PBEsol+DMFT predicts that trigonal As2LaNi2 [P-3m1] (at the lattice parameters of SrNi2As2) has a calculated band gap of 0.00 eV.

DD-r²SCANH gives rhombohedral potassium lutetium sulfide [R-3m] a calculated band gap of 3.97 eV. Experimentally, it has an optical gap of 4.03 eV (at room temperature, by photoluminescence excitation, on Eu-doped single-crystalline platelets).

HSE06 hybrid DFT gives orthorhombic Al2GaInNSb3 [Amm2] a calculated band gap of 0.62 eV.

WC gives trigonal CaMg2Sb2 [P-3m1] (+1% (0001) biaxial strain) a calculated band gap of 0.60 eV.

SCAN predicts that tetragonal ordered Cs0.5K0.5MgAs [P4mm] has a calculated band gap of 1.48 eV.

DFT-LDA gives Ga5P4As [I-4m2] a calculated band gap of 1.27 eV. When GaP0.8As0.2 (alloy, F-43m) is measured, the band gap is 2.06 eV (polycrystal, indirect, photovoltaic and luminescence).

r²SCAN+rVV10 gives tetragonal hafnium(IV) telluride [I4/mmm] a calculated band gap of 0.00 eV.

PBE0 predicts that monoclinic copper scandium oxide [C2/m] has a calculated band gap of 4.34 eV. Experiment gives CuScO2 (phase not stated) an optical gap of 3.3 eV.

BLYP predicts that LaAgO [P4/nmm] (remark: doubtful: so small a gap may close between the k-points) has a calculated band gap of 0.02 eV.

B1WC gives tetragonal Cu2LaO2Te2Y [P4mm] a calculated band gap of 2.13 eV.

DFT-LDA predicts that hexagonal dilithium peroxide [P-62m] (ε_[1-100] = +2%, uniaxial) has a calculated band gap of 2.05 eV. Measurements on unstrained LiO (P63/mmc) find an optical gap of 3.0 eV (powder, 295 K, UV/Vis diffuse reflectance).

rVV10 predicts that tetragonal Ag2Zr [I4/mmm] (at the lattice parameters of YAg2) has a calculated band gap of 0.00 eV.